Calculated properties

According to HSE06, Pb$_4$GeS$_4$Se in R3m, rhombohedral has a volume per atom of 26 Å3/atom.
According to SevenNet-l3i5 (machine-learned potential), TiMo2SiC4 in P3m1 (remark: doubtful: it relaxed to a cell whose proportions differ from the given one's by over 8%) has a volume per atom of 12 Å3/atom.
At the PBEsol level, MgCdSTe in R3m, rhombohedral shows a volume per atom of 28 Å3/atom.
According to B1WC, Ca2Cd3Se4Te in Cm has a volume per atom of 25 Å3/atom.
According to PBEsol, chalcopyrite AgGaS$_2$ (-1.5% biaxial strain parallel to (001)) has a volume per atom of 21 Å3/atom. When unstrained AgGaS2 (I-42d) is measured, the volume is 21.30 Å³/atom (diffraction).
According to SCAN+rVV10, CsBaBr$_3$ in I4/mcm, tetragonal has a volume per atom of 45 Å3/atom.
According to LDA, In$_2$AlPSb$_2$ in I-4m2, tetragonal has a volume per atom of 29 Å3/atom.
According to r2SCAN+SOC, Ba$_2$CuNiGe$_6$ in Amm2, orthorhombic has a volume per atom of 21 Å3/atom.
At the HSE06 level, Rb$_2$CaBrClI$_2$ in Immm, orthorhombic shows a volume per atom of 41 Å3/atom.
At the PET-MAD-S 1.6 (machine-learned potential) level, Zr$_3$Ag$_2$AuAl$_3$ in P-62m, hexagonal shows a volume per atom of 19 Å3/atom.
At the PET-MAD-S 1.6 (machine-learned potential) level, Ag$_2$CaSnCl$_6$ in R3, rhombohedral shows a volume per atom of 27 Å3/atom.
At the LAK level, cubic BaFeO$_3$ in Pm-3m, cubic (+2.4% biaxial strain parallel to (111)) shows a volume per atom of 13 Å3/atom. Experimentally, unstrained BaFeO3 (R3m) has a volume of 13.08 Å³/atom (293 K, diffraction).
At the r2SCAN+D3(BJ)-ATM level, In5GaS8 in I-4 shows a volume per atom of 23 Å3/atom.
At the HSE06 level, BaSr$_3$N$_4$Cl$_2$ in P1, triclinic shows a volume per atom of 21 Å3/atom.
According to mBEEF, CsAgCaTe$_2$ in I-4m2, tetragonal has a volume per atom of 39 Å3/atom.
According to PBEsol, TiIr$_2$Sn in I4/mmm, tetragonal has a volume per atom of 16 Å3/atom.
At the r2SCAN+SOC level, Ca6InGaO2 in Fm-3m shows a volume per atom of 22 Å3/atom.
According to PBEsol+D3, LaFClI in R3m, rhombohedral (+0.75% biaxial strain parallel to (0001)) has a volume per atom of 26 Å3/atom.
At the SevenNet-0 (machine-learned potential) level, Zr$_2$CN in Pmma, orthorhombic shows a volume per atom of 13 Å3/atom.
According to HSE06, AgNi$_5$ in Cmmm, orthorhombic (remark: doubtful: the cell isn't fully relaxed) has a volume per atom of 13 Å3/atom.
At the EAM (force field) level, TiTa2Mo in Immm shows a volume per atom of 17 Å3/atom.
At the r2SCAN+D3(BJ) level, Ca3In2O6 in I4/mmm shows a volume per atom of 14 Å3/atom.
At the LDA level, ScAlO3 in P21/m (+3% biaxial strain in the (100) plane) shows a volume per atom of 12 Å3/atom. Experiment gives unstrained ScAlO3 (Pnma) a volume of 9.30 Å³/atom (293 K, diffraction).
According to r²SCAN, A15 Nb3Ga in Pm-3n has a volume per atom of 17 Å3/atom. In experiments on it, the volume is 17.21 Å³/atom (diffraction).
According to HSE06, Ba$_2$AlGa$_3$O$_8$ in P1, triclinic has a volume per atom of 16 Å3/atom.
At the SevenNet-0 (machine-learned potential) level, Ti3Mo2Si2C7 in R3m shows a volume per atom of 12 Å3/atom.
According to PBEsol, BaO$_4$IBr in Aea2, orthorhombic has a volume per atom of 20 Å3/atom.
At the B3PW91 level, Pb$_3$Hg$_3$S$_4$Se$_2$ in P3m1, trigonal shows a volume per atom of 32 Å3/atom.
At the r²SCAN level, YSi2NbO8 in I-4 shows a volume per atom of 10 Å3/atom.
According to LDA, TiPtSi in F-43m (+1% biaxial strain in the (110) plane) has a volume per atom of 16 Å3/atom.
According to PET-OMat-S (machine-learned potential), BaSr$_3$Au$_4$Sb$_4$ in C2/m, monoclinic has a volume per atom of 30 Å3/atom.
According to MACE-MPA-0 (machine-learned potential), Ba$_3$Lu$_4$O$_9$ in R3, rhombohedral (-1.2% biaxial strain parallel to (10-10)) has a volume per atom of 16 Å3/atom. Experimentally, unstrained Ba3Lu4O9 (R3) has a volume of 16.24 Å³/atom (diffraction).